Simulation summary

fcc Pt by MGGAC → density of states within about 0.2 eV of the Fermi level 1.712 states/eV per atom, mean Fermi velocity 4.174 10⁵ m/s, Drude plasma energy (mean over directions) 8.707 eV, resistivity times mean free path, ρλ (mean over directions) 3.910 10⁻¹⁶ Ω m² [measured: plasma energy = 5.1 eV]
cubic Cu<sub>3</sub>AsS<sub>4</sub> (P-43m), [110] axis strained uniaxially by -1% by LAK → density of states within about 0.2 eV of the Fermi level 0.254 states/eV per atom
orthorhombic NiAsS (Pmn2<sub>1</sub>) by BEEF-vdW → density of states within about 0.2 eV of the Fermi level 0.619 states/eV per atom
orthorhombic Zn<sub>4</sub>Al (Cmmm) by GGA-PBEsol → density of states within about 0.2 eV of the Fermi level 0.268 states/eV per atom, Drude plasma energy (mean over directions) 7.218 eV, resistivity times mean free path, ρλ (mean over directions) 10.90 10⁻¹⁶ Ω m²
trigonal La<sub>3</sub>Tl<sub>2</sub>Ga (P-3m1) by GGA-PBEsol → density of states within about 0.2 eV of the Fermi level 0.843 states/eV per atom, shear modulus (Hill average) 19.94 GPa, Young's modulus (Hill average) 53.40 GPa, elastic constant C11 90.69 GPa, elastic constant C12 42.68 GPa, elastic constant C13 32.37 GPa
rhombohedral InAl<sub>4</sub>N<sub>2</sub>As<sub>3</sub> (R3m) by LDA → density of states within about 0.2 eV of the Fermi level 0.086 states/eV per atom
tetragonal BaAuMg<sub>2</sub>Si (I4mm), using the BaAuIn<sub>2</sub>Si cell parameters by HSEsol → density of states within about 0.2 eV of the Fermi level 0.349 states/eV per atom
tetragonal MnFe<sub>2</sub>Co<sub>3</sub> (P4/mmm), under biaxial strain of +1.2% in the (110) plane by r2SCAN+rVV10 → density of states within about 0.2 eV of the Fermi level 0.199 states/eV per atom, spin polarisation near the Fermi level 46.58 %, largest spin moment on one atom 3.394 μB, energy relative to the unstrained cell 4.441 meV/atom, mean in-plane stress, positive in tension 5.069 GPa
hexagonal EuSi<sub>2</sub> (P6/mmm) by GGA-PBEsol (remark: not the ground state) → density of states within about 0.2 eV of the Fermi level 0.698 states/eV per atom, mean Fermi velocity 2.706 10⁵ m/s, spin polarisation near the Fermi level 40.19 %, largest spin moment on one atom 6.433 μB
orthorhombic FeAl (Imma), under 2 GPa by r2SCAN+SOC → density of states within about 0.2 eV of the Fermi level 0.553 states/eV per atom, largest spin moment on one atom 2.349 μB, largest orbital moment on one atom, in size 0.053 μB [measured: FeAl (Pm-3m) at ambient pressure: ordered moment = 0 μB (for Fe)]
tetragonal Au<sub>5</sub>Cu (P4/mmm) by r²SCAN → density of states within about 0.2 eV of the Fermi level 0.285 states/eV per atom, Drude plasma energy (mean over directions) 8.759 eV, Drude plasma energy (in the basal plane) 8.876 eV, Drude plasma energy (along c) 8.521 eV, resistivity times mean free path, ρλ (mean over directions) 8.645 10⁻¹⁶ Ω m², resistivity times mean free path, ρλ (in the basal plane) 8.367 10⁻¹⁶ Ω m²
Pt3Zn (Cmmm) by r2SCAN-L → density of states within about 0.2 eV of the Fermi level 0.743 states/eV per atom, mean Fermi velocity 4.892 10⁵ m/s
tetragonal MgPt<sub>2</sub>In (I4/mmm), under biaxial strain of +3% in the (001) plane by r2SCAN-L → density of states within about 0.2 eV of the Fermi level 0.470 states/eV per atom, mean Fermi velocity 6.769 10⁵ m/s, energy relative to the unstrained cell 9.208 meV/atom, mean in-plane stress, positive in tension 1.880 GPa
cubic IrCu<sub>2</sub>Al (F-43m) by LAK → density of states within about 0.2 eV of the Fermi level 0.335 states/eV per atom, mean Fermi velocity 7.573 10⁵ m/s
monoclinic In<sub>2</sub>Te (C2/m) by LDA (remark: doubtful) → density of states within about 0.2 eV of the Fermi level 0.424 states/eV per atom
hexagonal Sc<sub>2</sub>N (P6<sub>3</sub>mc) by GGA-PBEsol → density of states within about 0.2 eV of the Fermi level 0.816 states/eV per atom
CoAg5 (Cmmm) by GGA-PBEsol (remark: not the ground state) → density of states within about 0.2 eV of the Fermi level 0.756 states/eV per atom, shear modulus (Hill average) 37.97 GPa, Young's modulus (Hill average) 103.5 GPa, largest spin moment on one atom 1.719 μB, Poisson's ratio (Hill average) 0.363, longitudinal speed of sound in a polycrystal 4.094 km/s
AgCuZnGeTe4 (I-4), +1.5% biaxial strain in the (001) plane by LDA+SOC → density of states within about 0.2 eV of the Fermi level 0.126 states/eV per atom
L12 Pt<sub>3</sub>Sn (Pm-3m), under biaxial strain of +2% in the (001) plane by r2SCAN+SOC → density of states within about 0.2 eV of the Fermi level 0.299 states/eV per atom, mean Fermi velocity 2.830 10⁵ m/s, energy relative to the unstrained cell 8.977 meV/atom, mean in-plane stress, positive in tension 4.291 GPa
rhombohedral CuSc<sub>2</sub>O (R3m) by LDA → density of states within about 0.2 eV of the Fermi level 0.770 states/eV per atom, mean Fermi velocity 2.325 10⁵ m/s
Ga5P4Bi (R3m) by HSE06 → density of states within about 0.2 eV of the Fermi level 0.052 states/eV per atom
BaPdSbO6 (P312) by WC → density of states within about 0.2 eV of the Fermi level 0.806 states/eV per atom
LaCuSb (P-6m2) by GGA-PBEsol → density of states within about 0.2 eV of the Fermi level 0.832 states/eV per atom, mean Fermi velocity 2.977 10⁵ m/s, shear modulus (Hill average) 52.20 GPa, Young's modulus (Hill average) 129.2 GPa, Drude plasma energy (mean over directions) 3.257 eV, Drude plasma energy (in the basal plane) 3.398 eV
tetragonal MgLaGe<sub>2</sub> (P4/mmm) by SCAN → density of states within about 0.2 eV of the Fermi level 0.451 states/eV per atom, mean Fermi velocity 7.314 10⁵ m/s
hexagonal TiWRuC (P-6m2) by WC → density of states within about 0.2 eV of the Fermi level 0.529 states/eV per atom
tetragonal LuIrSi<sub>3</sub> (I4mm) by HSE06 → density of states within about 0.2 eV of the Fermi level 0.193 states/eV per atom, shear modulus (Hill average) 65.96 GPa, Young's modulus (Hill average) 172.1 GPa, elastic constant C11 233.0 GPa, elastic constant C12 76.81 GPa, elastic constant C13 110.4 GPa
orthorhombic Ti<sub>3</sub>W (Amm2) by OFR2 → density of states within about 0.2 eV of the Fermi level 1.490 states/eV per atom, mean Fermi velocity 2.458 10⁵ m/s
rhombohedral ordered Mg<sub>0.5</sub>Cd<sub>0.25</sub>Zn<sub>0.25</sub>Te (R3m) by r²SCAN → density of states within about 0.2 eV of the Fermi level 0.242 states/eV per atom
tetragonal Fe<sub>2</sub>PtPd (P4/mmm), under biaxial strain of +1.6% in the (001) plane by GGA-PBEsol → density of states within about 0.2 eV of the Fermi level 0.693 states/eV per atom, mean Fermi velocity 4.331 10⁵ m/s, spin polarisation near the Fermi level -50.50 %, largest spin moment on one atom 2.967 μB, energy relative to the unstrained cell 5.534 meV/atom, mean in-plane stress, positive in tension 4.084 GPa
orthorhombic Ta<sub>2</sub>TiW<sub>5</sub> (Pmm2) by r2SCAN+SOC → density of states within about 0.2 eV of the Fermi level 0.859 states/eV per atom
CaSc2PdPt (Cmcm) by r²SCAN → density of states within about 0.2 eV of the Fermi level 0.685 states/eV per atom
trigonal AuGeBi (P3m1) by HSE06 → density of states within about 0.2 eV of the Fermi level 0.340 states/eV per atom, mean Fermi velocity 10.87 10⁵ m/s